DFT results

Experimentally, unstrained MoP (P-6m2) has a volume of 14.35 Å³/atom (diffraction).
Q: What does PET-OMat-S (machine-learned potential) give for hexagonal MoP [P-6m2] (+4.5% biaxial strain in the (10-10) plane)?
A: The volume is 15.3 Å³ per atom.

Q: What does PBEsol give for tetragonal YTiGa [P4/nmm]?
A: The volume is 20.9 Å³ per atom.

Q: What does PET-OMat-S (machine-learned potential) give for orthorhombic ordered Hf$_{0.5}$Ti$_{1.5}$N [Amm2]?
A: The volume is 13.2 Å³ per atom.

Q: What does RPBE give for TaVN [P4/nmm]?
A: The volume is 11.9 Å³ per atom.

When unstrained SiC (F-43m) is measured, the volume is 10.35 Å³/atom (diffraction).
Q: What does PBE give for 3C-SiC [F-43m] (+2% biaxial strain in the (110) plane)?
A: The volume is 10.9 Å³ per atom.

In experiments on TiH2 (Fm-3m) at ambient pressure, the volume is 7.42 Å³/atom (diffraction).
Q: What does r2SCAN give for delta-TiH$_{2}$ [Fm-3m] (at 3 GPa)?
A: The volume is 7.0 Å³ per atom.

Experimentally, Rb2Se (Fm-3m) has a volume of 42.97 Å³/atom (diffraction).
Task: estimate the MS2 result for antifluorite Rb$_{2}$Se.
Answer: volume 43.3 Å³ per atom

Task: estimate the PET-MAD-S 1.6 (machine-learned potential) result for hexagonal LiBC [P6$_{3}$/mmc].
Answer: volume 7.5 Å³ per atom

Experiment gives PdTe (P63/mmc) a volume of 21.17 Å³/atom (diffraction).
Q: What does r2SCAN give for kotulskite (PdTe) [P6$_{3}$/mmc]?
A: The volume is 21.7 Å³ per atom.

Experimentally, unstrained NbC (Fm-3m) has a volume of 11.16 Å³/atom (diffraction).
Q: What does PBEsol give for rock-salt NbC [Fm-3m] (-0.8% biaxial strain in the (111) plane)?
A: The volume is 10.9 Å³ per atom.

As measured, Na (Im-3m) has a volume of 37.71 Å³/atom (5 K, diffraction).
Task: estimate the r2SCAN result for body-centered cubic Na.
Answer: volume 37.7 Å³ per atom

In the lab, Lu (P63/mmc) shows a volume of 29.69 Å³/atom (diffraction).
Task: estimate the PBE result for hexagonal close-packed Lu.
Answer: volume 29.2 Å³ per atom

When ScB2 (P6/mmm) is measured, the volume is 10.08 Å³/atom (diffraction).
Task: estimate the PBE result for AlB2-type ScB2 [P6/mmm].
Answer: volume 10.0 Å³ per atom

Q: What does r2SCAN give for zinc-blende BeSe?
A: The volume is 17.2 Å³ per atom.

Task: estimate the PET-OMAD-S (machine-learned potential) result for cubic WGe$_{2}$Ru [Fm-3m].
Answer: volume 14.3 Å³ per atom

Q: What does SevenNet-0 (machine-learned potential) give for TaW2MoC4 [Pmm2]?
A: The volume is 10.9 Å³ per atom.

In experiments on unstrained CsO (Immm), the volume is 26.11 Å³/atom (diffraction).
Q: What does PET-MAD-S 1.6 (machine-learned potential) give for orthorhombic CsO [Immm] (+2.4% biaxial strain in the (001) plane)?
A: The volume is 27.2 Å³ per atom.

Q: What does PBE give for rock-salt CsBr [Fm-3m]?
A: The volume is 50.3 Å³ per atom.

Q: What does PBEsol give for orthorhombic VZrTi$_{2}$N$_{2}$ [Amm2]?
A: The volume is 12.5 Å³ per atom.

In the lab, W (Im-3m) shows a volume of 15.85 Å³/atom (298 K, diffraction).
Q: What does PBEsol give for hexagonal W [P6/mmm]?
A: The volume is 16.1 Å³ per atom.

Experiment gives NaH (Fm-3m) a volume of 14.53 Å³/atom (diffraction).
Task: estimate the PBE result for rock-salt NaH.
Answer: volume 14.1 Å³ per atom

Measurements on KTaO3 (Pm-3m) find a volume of 12.69 Å³/atom (298 K, diffraction).
Task: estimate the r2SCAN result for KTaO3 [Pm-3m].
Answer: volume 12.8 Å³ per atom

Measurements on Cd (P63/mmc) find a volume of 21.59 Å³/atom (diffraction).
Task: estimate the PET-MAD-S 1.6 (machine-learned potential) result for hcp Cd [P6$_{3}$/mmc] (remark: doubtful: it relaxed to a cell whose proportions differ from the given one's by over 8%).
Answer: volume 22.3 Å³ per atom

Task: estimate the LDA result for zinc-blende AlP [F-43m].
Answer: volume 20.2 Å³ per atom